Task: estimate the r²SCAN result for Cd₄Zn₃S₇ (R3m, #160).
Answer: lattice constant a 3.991 Å, lattice constant c 69.42 Å, density 4.528 g/cm³ and mean distance to the nearest neighbour 2.416 Å

Q: What does r²SCAN give for magnesium monoxide (P3m1, #156)?
A: The lattice constant a is 3.256 Å, the lattice constant c is 15.49 Å, the density is 2.824 g/cm³ and the mean distance to the nearest neighbour is 1.973 Å.
In the lab, MgO (periclase, Fm-3m) shows a density of 3.6 g/cm³ (specific gravity).

Q: What does r²SCAN give for BaSr₂Tl₃S₃Cl₃ (Cm, #8) (under biaxial strain of +1% in the (001) plane)?
A: The lattice constant a is 7.622 Å, the lattice constant b is 13.20 Å, the lattice constant c is 8.198 Å, the density is 4.779 g/cm³, the mean distance to the nearest neighbour is 2.999 Å and the shortest distance from Sr to its first shell of neighbours is 2.953 Å.

Task: estimate the r²SCAN result for strontium dihydride (Fm3̄m, #225).
Answer: lattice constant a 5.860 Å, density 2.958 g/cm³, mean distance to the nearest neighbour 2.538 Å and mean distance from H to its 4 nearest neighbours 2.538 Å
In experiments on SrH2 (orthorhombic, Pnma), the density is 3.269 g/cm³.

Task: estimate the r²SCAN result for strontium pyrotantalate (Cmcm, #63).
Answer: lattice constant a 3.958 Å, lattice constant b 27.32 Å, lattice constant c 5.702 Å, density 6.995 g/cm³, mean distance to the nearest neighbour 2.042 Å and shortest distance from Sr to its first shell of neighbours 2.487 Å
Measurements on it find a = 3.938, b = 27.199, c = 5.693 Å (on the paper's own axes).

Task: estimate the r²SCAN result for ordered GaP₀.₅As₀.₅ (P3m1, #156) (under biaxial strain of +1% in the (0001) plane).
Answer: lattice constant a 3.955 Å, lattice constant c 6.441 Å, density 4.669 g/cm³, mean distance to the nearest neighbour 2.397 Å, shortest distance from P to its first shell of neighbours 2.373 Å and longest distance from P to its first shell of neighbours 2.405 Å

Task: estimate the r²SCAN result for Mg₄RhPd₂Au (R3̄m, #166) (ε_[0001] = +2%, uniaxial).
Answer: lattice constant a 4.448 Å, lattice constant c 22.36 Å, density 7.932 g/cm³, mean distance to the nearest neighbour 2.715 Å, shortest distance from Rh to its first shell of neighbours 2.710 Å and longest distance from Rh to its first shell of neighbours 2.717 Å

Q: What does r²SCAN give for ordered Cd₀.₅Hg₀.₅Se (Cm, #8) (under biaxial strain of +0.75% in the (001) plane)?
A: The lattice constant a is 16.21 Å, the lattice constant b is 4.393 Å, the lattice constant c is 7.494 Å, the density is 6.654 g/cm³, the mean distance to the nearest neighbour is 2.665 Å and the shortest distance from Cd to its first shell of neighbours is 2.657 Å.

Q: What does r²SCAN give for Y₂AgSn (P4/mmm, #123)?
A: The lattice constant a is 5.046 Å, the lattice constant c is 3.979 Å, the density is 6.627 g/cm³ and the mean distance to the nearest neighbour is 3.213 Å.

Task: estimate the PBEsol result for gadolinium disilicate (C2/m, #12) (20 GPa).
Answer: lattice constant a 6.857 Å, lattice constant b 7.919 Å, lattice constant c 4.617 Å, density 6.452 g/cm³, mean distance to the nearest neighbour 1.711 Å and shortest distance from O to its first shell of neighbours 1.586 Å
Experimentally, Gd2Si2O7 (phase not stated) at ambient pressure has a density of 5.34 g/cm³.

Task: estimate the r²SCAN result for BaRhCu₂ (R3̄m, #166).
Answer: lattice constant a 4.298 Å, lattice constant c 16.19 Å, density 7.066 g/cm³ and mean distance to the nearest neighbour 2.628 Å

Task: estimate the r²SCAN result for B2PAs (I-42d).
Answer: lattice constant a 4.659 Å, lattice constant c 9.302 Å, density 4.196 g/cm³ and mean distance to the nearest neighbour 1.992 Å

Task: estimate the r²SCAN result for digallium pentatelluride (I4/m, #87) (under biaxial strain of -1.2% in the (001) plane).
Answer: lattice constant a 8.045 Å, lattice constant c 6.945 Å, density 5.744 g/cm³, mean distance to the nearest neighbour 2.706 Å, shortest distance from Ga to its first shell of neighbours 2.651 Å and longest distance from Ga to its first shell of neighbours 2.651 Å
As measured, unstrained Ga2Te5 (I4/m) has a = 7.913, c = 6.848 Å (X-ray diffraction). As measured, unstrained Ga2Te5 (tetragonal, I4/m) has a density of 5.85 g/cm³.

Task: estimate the r²SCAN result for BaCuSi (P63/mmc).
Answer: lattice constant a 4.176 Å, lattice constant c 9.998 Å, density 5.036 g/cm³ and mean distance to the nearest neighbour 2.765 Å

Task: estimate the r²SCAN result for Ta₅NbN₆ (P6̄, #174).
Answer: lattice constant a 5.205 Å, lattice constant c 5.821 Å, density 13.15 g/cm³ and mean distance to the nearest neighbour 2.080 Å

Task: estimate the r²SCAN result for Rb4HCl3 (Cmmm) (at 4 GPa).
Answer: lattice constant a 8.694 Å, lattice constant b 12.27 Å, lattice constant c 4.337 Å, density 3.224 g/cm³, mean distance to the nearest neighbour 3.001 Å and shortest distance from H to its first shell of neighbours 2.921 Å